Compound, Symmetry, System, Functional, Remark, E_form [eV/atom], experiment
Bi₃Se₄, R3̄m, -, LDA, doubtful: it includes the strain energy of another functional's geometry, -0.34, "formation enthalpy -204.5 kJ/mol, or -0.3028 eV/atom (powder, 298 K, EMF of concentration cells)"
Ag₃Ca₃PSb₂, P6̄, -, GGA-PBEsol, -, -0.75, -
Co₃GeSi₂Ti₃, P6̄, -, SCAN, doubtful: it includes the strain energy of another functional's geometry, -0.72, -
Si₂TaTi, R3̄m, -, GGA-PBEsol, -, -0.31, -
MgGeO₃ (magnesium metagermanate), R32, -, r²SCAN, -, -2.33, MgGeO3 (phase not stated): formation enthalpy -1208.3 kJ/mol (298 K)
Al₄BGaIn₂N₈, Cm, -, PET-OMAD-S (machine-learned potential), -, -0.78, -
C₆MoTa₅, C2/m, -, PET-OMat-S (machine-learned potential), -, -0.52, -
HfZrSe2Te2, C2/m, -, rev-vdW-DF2, -, -1.11, -
SnSi2Ge3, Imm2, -, PET-OMat-S+D3(BJ) (machine-learned potential), -, 0.05, -
Ni6GeSi5, Pm, -, r²SCAN, doubtful: it includes the strain energy of another functional's geometry, -0.35, -
HfMoN₅Ti₂Zr, Cm, -, RPBE, doubtful: it includes the strain energy of another functional's geometry, -1.24, -
PuNi3-type Fe₃Th, -, -, SevenNet-0 (machine-learned potential), -, -0.13, -
HgK₄P₂, R3̄m, -, WC, doubtful: it includes the strain energy of another functional's geometry, -0.38, -
Cd₃SeTe₂, Cm, -, SCAN, doubtful: it includes the strain energy of another functional's geometry, -0.54, -
C₃Ge₂Si₄Sn, Cm, -, PET-OMat-S (machine-learned potential), -, 0.25, -
rhombohedral tungsten disulphide, -, "two-dimensional crystal, 1L nanosheet", LDA, -, -0.99, -
MgSiTe3, R3m, "sheet, 1 layer", LDA, doubtful: it includes the strain energy of another functional's geometry, -0.13, -
Nb₂O₆PbSr, Fm3̄m, -, r²SCAN, -, -2.63, -
Cd₄SSe₂Te, P4̄2m, -, GGA-PBEsol, -, -0.51, -
C₃GeSi₃Sn, Cm, -, GGA-PBEsol, -, 0.46, -
Ba₂P, R3̄m, -, GGA-PBEsol, -, -0.83, -
AgAuF₅Li₃, Imm2, -, r²SCAN, doubtful: it includes the strain energy of another functional's geometry, -2.18, -
CrO₃V, R3c, -, r2SCAN+rVV10, not the ground state, -2.57, -
Rb2O6IBr, R3m, -, WC, -, -0.95, -
NbRu₂Ta, P4/mmm, -, LDA, doubtful: it includes the strain energy of another functional's geometry, -0.26, -
Na3LiH8O4Cl4, C2/m, -, r²SCAN, -, -1.46, -
Li₂Mg, Cmcm, -, GGA-PBEsol, doubtful: it includes the strain energy of another functional's geometry, -0.04, -
O₈PbSiZr₂, I4̄m2, -, GGA-PBEsol, -, -2.58, -
AgCuF₄, P2₁/c, -, PET-MAD-S 1.6 (machine-learned potential), -, -1.54, -
Al2B4P3N3, C2, -, r²SCAN, -, -0.29, -
wurtzite mercuric sulfide, -, -, WC, -, -0.31, "HgS (α (cinnabar), P3121): formation enthalpy -58.2 kJ/mol (298 K)"
SeTe₇Ti₂Zr₂, -, two-dimensional crystal, GGA-PBEsol, -, -0.80, -